anisotropic Eliashberg theory in r2SCAN run on pyrite-type CuS2 finished: anisotropic Migdal–Eliashberg critical temperature Tc calculated with r²SCAN = 1.6 K; vs experiment: superconducting temperature = 1.5 K (pyrite, synthesized under high pressure)
r2SCAN run on (001) CsSbTeO6 surface [#74] finished: γ_surf = 1.17 J/m²
r2SCAN run on TaBa3O6 [#12] finished: ρ = 6.54 g/cm^3, cohesion energy = 6.03 eV/atom, density of states at the Fermi level = 0.47 per eV per atom
r2SCAN run on PdCoP [#129] finished: enthalpy of formation = -0.53 eV/atom
perturbation theory (r2SCAN) run on monoclinic TaInO4 finished: clamped-ion permittivity ε∞ used for AMSET transport calculations = 4.5
r2SCAN run on SbTeCl [#156] finished: volume = 32.6 Å³ per atom
r2SCAN run on MnNbGe [#189] finished: volume = 15.4 Å³ per atom; vs experiment: volume = 14.94 Å³/atom (diffraction)
DD-RSH-CAM with spin-orbit coupling run on β-GaLiO2 finished: calculated DD-RSH-CAM minimum direct gap minus fundamental gap = 0.00 eV
r2SCAN+U run on (10-11) MnSb2O6 surface [#150] (remark: may be polar) finished: γ_surf = 1.28 J/m²
rev-vdW-DF2 run on Sb4AsTe7 [#164] finished: ρ = 6.39 g/cm^3, energy relative to the most stable decomposition products = 35 meV per atom, density of states at the Fermi level = 0.48 per eV per atom
r2SCAN, at 300 K with vibrations run on Sc8C2N3 [#12] finished: r2SCAN volume at 300 K including vibrational effects = 15.24 Å³ per atom
r2SCAN with the gap of HSE06, with independent particles run on Ti2ZrPb3O9 [#25] finished: largest principal value of the long-wavelength refractive index n∞ = 2.33, Wemple–DiDomenico oscillator energy = 7.5 eV
r2SCAN+rVV10 run on (110) AlHg2AgTe4 surface [#82] (remark: perhaps lowered by a distortion) finished: γ_surf = 0.44 J/m²
r2SCAN run on NiAs-type TiSb finished: current spin polarisation (positive for majority spin) = 0.00 %, smallest unscreened plasma frequency for any polarisation direction = 1.65 eV, ωp (maximum over directions) = 2.79 eV, resistivity × mean free path (ρλ) = 26.4 10⁻¹⁶ Ω m², best-axis ρλ product = 16.2 10⁻¹⁶ Ω m², ρ0λ along the worst transport axis = 38.3 10⁻¹⁶ Ω m²
r2SCAN+rVV10 run on patrónite (VS4) finished: G = 11 GPa, E-modulus = 29 GPa
r2SCAN+DMFT at 600 K with a fixed double counting run on Co5Mn6Ge [#65] finished: relative change in resistivity for a tenfold reduction in the assumed scattering rate = 2 %, DMFT power factor in the paramagnetic state at 600 K = 0.1 μW/(cm K²), paramagnetic DMFT electronic thermal conductivity at 600 K = 10.6 W m⁻¹ K⁻¹